Simulation summary

formula, space group, system, method, remark, volume [Å³/atom], expt.
lanthanum copper oxyselenide, P4/nmm, "(110) biaxial strain, ε = -1.5%", r²SCAN+D3(BJ), -, 17.5, unstrained LaCuOSe (P4/nmm): volume 18.19 Å³/atom (diffraction)
cesium silver indium chloride double perovskite, Fm-3m, -, MACE-MPA-0+D3(BJ) (machine-learned potential), -, 29.3, "volume 28.68 Å³/atom (213 K, diffraction)"
In2GaAs3, Cmc21, -, PBE, -, 27.5, -
W3MoSe4Te4, Pmm2, "(010) biaxial strain, ε = -1.5%", PBE+D3(BJ), -, 21.7, -
Pb3SnRu2O9, P4/mmm, +1% biaxial strain in the (110) plane, PBEsol, -, 12.8, -
Hf2SnSiO8, I-4m2, uniaxially strained by +2.4% along [110], PET-OMAD-S (machine-learned potential), -, 11.9, -
In7GaAsSb7, Cm, -, PET-OMat-S (machine-learned potential), -, 34.7, -
ZnI2O6, P21, -, AM05, doubtful: it relaxed to a cell whose proportions differ from the given one's by over 8%, 13.8, -